gamma-TiAl (P4/mmm) by MACE-MPA-0 (machine-learned potential) -> volume 16 Å³ per atom
Mn2HgCd (Fm-3m), -1.2% uniaxial strain along [111] by PET-OMat-S (machine-learned potential) -> volume 18 Å³ per atom
NbSTe (R3m, #160) by PBE+D3(BJ) -> volume 22 Å³ per atom
CrNb₂CN₂ (Immm, #71) by GGA-PBEsol -> volume 10 Å³ per atom
YInGaN₃ (I4mm, #107) by GGA-PBE -> volume 13 Å³ per atom
bcc vanadium metal by rSCAN -> volume 13 Å³ per atom [experiment: volume = 13.89 Å³/atom (diffraction)]
Ir₃Te₅Se (Cm, #8) by PET-OMat-S (machine-learned potential) -> volume 24 Å³ per atom
Ag2CuAl (P3m1) by GGA-PBE -> volume 16 Å³ per atom
HgZnTe₂ (P3m1, #156) by SevenNet-l3i5 (machine-learned potential) -> volume 33 Å³ per atom
Si₃C₂Ge (I-4m2, #119) by DFT-LDA -> volume 13 Å³ per atom
Tl₂Te₅ (I4/m, #87) by PET-OMAD-S (machine-learned potential) -> volume 34 Å³ per atom
Mg2YPO2 (I4/mmm) by SevenNet-l3i5 (machine-learned potential) -> volume 15 Å³ per atom
Y₃AlN₄ (Cm, #8) by GGA-PBEsol -> volume 15 Å³ per atom
La4Ni3O10 (I4/mmm), +0.5% uniaxial strain along [001] by SevenNet-l3i5 (machine-learned potential) -> volume 12 Å³ per atom [experiment: unstrained La4Ni3O10 (Cmce): volume = 12.16 Å³/atom (diffraction)]
Ga₄AsP₃ (P-43m, #215), +2.4% [110] uniaxial strain by PBE+D4 -> volume 21 Å³ per atom
Bi₅Sb₃ (R3m, #160), under 3 GPa pressure by DFT-LDA -> volume 30 Å³ per atom
α-titanium, +1% [1-100] uniaxial strain by DFT-LDA -> volume 16 Å³ per atom [experiment: unstrained Ti (P63/mmc): volume = 17.66 Å³/atom (diffraction)]
Li₄CaCdGe₂ (R-3m, #166) by GGA-PBE -> volume 18 Å³ per atom
B1 yttrium(III) nitride by DFT-LDA -> volume 14 Å³ per atom [experiment: volume = 14.50 Å³/atom (diffraction)]
CuO (copper monoxide) (P4₂/mmc, #131), under biaxial strain of +1.5% in the (100) plane by SevenNet-0 (machine-learned potential) -> volume 11 Å³ per atom [experiment: unstrained CuO (C2/c): volume = 10.13 Å³/atom (diffraction)]
Rb₂KVF₆ (Fm-3m, #225) by SevenNet-0 (machine-learned potential) -> volume 18 Å³ per atom [experiment: volume = 17.36 Å³/atom (diffraction)]
K₂SbNbO₆ (P4/mmm, #123) by GGA-PBEsol -> volume 13 Å³ per atom
SrCaNb₂O₆ (Imm2, #44) by GGA-PBEsol -> volume 13 Å³ per atom
Fe₂GeS₄ (iron thiogermanate) (Fd-3m, #227), under biaxial strain of -0.8% in the (001) plane by GGA-PBEsol -> volume 16 Å³ per atom